Simulation summary

According to r2SCAN meta-GGA, the Pd-Cu-Sn compound Pd12Cu3Sn4 in #176 has a calculated density of 11.02 g cm⁻³, an E_hull (compound itself excluded from the hull) of 37 meV/atom, a cohesive energy (E_coh) of 4.28 eV/atom and a N(EF) of 0.35 per eV per atom.

At the r²SCAN+rVV10 level, the silver beryllium aluminum selenide AgBeAlSe3 in #4 shows a calculated density of 4.87 g cm⁻³, an E_hull (compound itself excluded from the hull) of 29 meV/atom and a cohesive energy (E_coh) of 3.91 eV/atom.

According to r2SCAN meta-GGA, YTcSi2 in Cmcm has a calculated density of 5.52 g cm⁻³, a cohesive energy (E_coh) of 5.46 eV/atom and a N(EF) of 0.55 per eV per atom.

According to optB86b-vdW, the (001) surface of AgBi in Pmma has a surface energy per unit area of 0.41 J m-2.

According to r²SCAN+rVV10, the aluminum iridium bromide AlIrBr6 in #5 has a net magnetic moment μ of 0.00 μB per atom.

According to RPBE, the Sm-Y-Pt-Bi compound Sm3Y2Pt2Bi in #121 (compare: mixture) (remark: 4f levels left out) has a V0 (RPBE) of 28.21 A^3/atom and a formation energy computed using the RPBE functional of -0.886 eV/atom.

As measured, MgZnO2 (alloy, P63mc) has a band gap of 4.5 eV (film). According to HSE06 hybrid DFT, the magnesium zinc oxide MgZnO2 in #227 has a calculated direct gap Eg^dir of 4.67 eV and a calculated density of 5.31 g cm⁻³.

According to a learned potential, on slabs that it relaxed and DFT didn't, CuLiCs2TeSe in #129 has a ⟨γ⟩_Wulff (MLIP-relaxed slabs, not DFT-relaxed) of 0.23 J m-2, a percentage area of the dominant form in the equilibrium habit, from slabs optimised with a machine-learned interatomic potential and not DFT of 44 %, a flatness of the Wulff construction from slabs optimized with a machine-learned interatomic potential and not with DFT of 1.84, an elongation of the equilibrium crystal shape from slabs relaxed with a machine-learned potential rather than DFT of 1 and a sphericity of the equilibrium crystal shape from slabs relaxed with a machine-learning potential rather than DFT of 0.85.

According to HSE06 with spin-orbit coupling, the indium bismuth phosphide In2BiP in #122 has a minimum direct gap minus fundamental gap from HSE06 with spin-orbit coupling of 0.04 eV and a spin–orbit lowering of the HSE06 gap Eg of -0.06 eV.

According to r²SCAN+rVV10, LiSn2O6H3 in #8 has an enthalpy of formation of -1.64 eV/atom.

According to r2SCAN meta-GGA, a (10-14)-oriented surface of sodium indium selenide NaInSe2 in #166 has an ionization potential of 5.42 eV.

At the r2SCAN meta-GGA level, the lanthanum gold tantalum oxide La8AuTa7O32 in #1 shows a net magnetic moment μ of 0.00 μB per atom.

According to r2SCAN meta-GGA, the cobalt nickel germanide CoNi3Ge4 in #6 has a calculated density of 8.29 g cm⁻³, an E_hull (compound itself excluded from the hull) of 0 meV/atom, a cohesive energy (E_coh) of 4.50 eV/atom and a N(EF) of 0.31 per eV per atom.

According to r2SCAN meta-GGA, Cd2HgSiO5 in #129 has an enthalpy of formation of -1.65 eV/atom.

At the r2SCAN meta-GGA level, a (10-10)-oriented surface of copper aluminum oxide CuAlO2 in #194 shows an ionization potential of 4.69 eV.

According to r2SCAN meta-GGA, the (20-23) surface of CaAs2O6 in P63/mcm has a surface energy per unit area of 0.97 J m-2.

At the r2SCAN meta-GGA level, SnIn4Se2S6 in #8 shows an enthalpy of formation of -0.66 eV/atom.

At the HSE06 with spin-orbit coupling where it matters, averaged at 300 K, over all directions level, Ca2SbI in R-3m shows a HSE06 mean hole effective mass mh* of 0.61 m_e.

At the r2SCAN meta-GGA level, the Ta-W-Sn compound Ta6W5Sn2 in #123 shows an E_hull (compound itself excluded from the hull) of 43 meV/atom and a N(EF) of 0.71 per eV per atom.

At the r²SCAN+rVV10 level, orthorhombic InS in #58 shows a bulk modulus B of 34 GPa.

According to HSE06 hybrid DFT, the mercury zinc telluride HgZn3Te4 in #121 has a calculated direct gap Eg^dir of 1.55 eV and a calculated electronic band gap Eg with SOC included of 1.25 eV.

According to r2SCAN meta-GGA, the titanium vanadium silicide Ti2VSi2 in #127 has a mean atomic volume of 14.5 A^3/atom.

At the r²SCAN+rVV10 level, the thorium telluride ThTe2 in #62 shows an enthalpy of formation of -1.43 eV/atom.

According to r2SCAN meta-GGA, Ag7V8O24 in C2 has a calculated density of 4.54 g cm⁻³, an E_hull (compound itself excluded from the hull) of 20 meV/atom, a cohesive energy (E_coh) of 5.09 eV/atom and a N(EF) of 0.26 per eV per atom.